* Al2As3Ga4P3 (P1, triclinic): PBE volume 22 Å³/atom
* ordered Ga0.5Al0.5As0.75P0.25 (Fmm2, orthorhombic): PET-MAD-S 1.6 (machine-learned potential) volume 22 Å³/atom
* Hf2Zr2N3 (R3m): PET-MAD-S 1.6 (machine-learned potential) volume 14 Å³/atom
* Ge2O6Ti (C2, monoclinic): SevenNet-l3i5 (machine-learned potential) volume 16 Å³/atom
* Zr2IrAuSn2 (R3m): MACE-MPA-0 (machine-learned potential) volume 22 Å³/atom
* PAsO4 (Pnma): MACE-MPA-0+D3(BJ) (machine-learned potential) volume 13 Å³/atom; vs lab value: volume 12.71 Å³/atom (diffraction)
* NiPtZr2 (P2_1/m, monoclinic): PBE volume 18 Å³/atom
* ordered GaP0.5As0.5 (P3m1, trigonal): r²SCAN volume 21 Å³/atom
* In5AlP6 (Pm): PBE volume 25 Å³/atom
* Ag2O3 (Fdd2, orthorhombic): MACE-MPA-0+D3(BJ) (machine-learned potential) volume 13 Å³/atom; vs lab value: volume 12.36 Å³/atom (diffraction)
* ordered InSe0.75S0.25 (Pm, monoclinic): PET-MAD-S 1.6+D3(BJ) (machine-learned potential) volume 26 Å³/atom
* Ag2S (Pn-3m, cubic): r2SCAN+D3(BJ)-ATM volume 26 Å³/atom; vs lab value: Ag2S (P21/c): volume 18.93 Å³/atom (diffraction)